DFT results

[DFT-r2SCAN] Heusler AlZrPd2: volume = 16.6 Å³/atom
[DFT-r2SCAN] AuPt2RhMg4 (R-3m): volume = 15.7 Å³/atom
[DFT-r2SCAN] AlInY2 (P4/mmm): volume = 25.0 Å³/atom
[DFT-r2SCAN] Fe6MnB2 (Immm): volume = 10.4 Å³/atom
[DFT-r2SCAN] Co11Nd3B4 (P6/mmm): volume = 12.2 Å³/atom; vs experimental value: volume 12.37 Å³/atom (diffraction)
[DFT-r2SCAN] parkerite-type Bi2Pd3Se2: volume = 22.3 Å³/atom
[r2SCAN+rVV10] Cu3Y7Te12 (P1): volume = 30.6 Å³/atom
[r2SCAN+U] Sn2FeBaF8 (P-1): volume = 16.3 Å³/atom